DFT results

When CuAu-ordered Ga0.5Al0.5N (+3.38% shear strain between [100] and [001]) is calculated with r2SCAN, the minimum optical phonon frequency ω_min at the Γ point (imaginary modes negative) is 261.2 cm⁻¹, the direction-averaged lattice contribution to the thermal conductivity at room temperature is 143.1 W m⁻¹ K⁻¹, the κ_lat ⊥ c at room temperature is 155.4 W m⁻¹ K⁻¹ and the mean phonon thermal conductivity κ_ph at room temperature, excluding phonon-isotope scattering is 153.0 W m⁻¹ K⁻¹. We ran MACE-MPA-0 (machine-learned potential) on SrNbNO2 (P4mm) (remark: doubtful: it relaxed to a cell whose proportions differ from the given one's by over 8%) and found that its average volume per atom is 14.1 Å^3/atom. We ran r²SCAN+D3(BJ) on trigonal InSnS3 (#162) and found that its cell parameter a is 6.497 Å, its c-axis length is 6.717 Å, its density is 4.459 g/cm³ and its mean NN distance is 2.473 Å. We ran rev-vdW-DF2 on hexagonal FeNiAs (#189) (remark: not the ground state) and found that its magnetization M is 0.46 Bohr magnetons per atom. We ran SG4 on MoPt2-type VPt2 (#71) and found that its average volume per atom is 14.1 Å^3/atom. Measurements on it find a volume of 14.39 Å³/atom (diffraction). When trigonal RbHgBiF6 (#149) is calculated with mBEEF, the enthalpy of formation is -2.29 eV per atom. When monoclinic ordered Sc0.25In0.25Al0.5N (#12) (-0.8% biaxial strain in the (100) plane) is calculated with r2SCAN, the cell parameter a is 10.24 Å, the lattice parameter b is 3.039 Å, the c-axis length is 5.218 Å, the density is 5.598 g/cm³, the mean NN distance is 2.101 Å and the minimum first-shell distance around In is 2.248 Å. We ran v2-sregTM on In4NPAs2 (R3m) and found that its theoretical bandgap is 0.00 eV.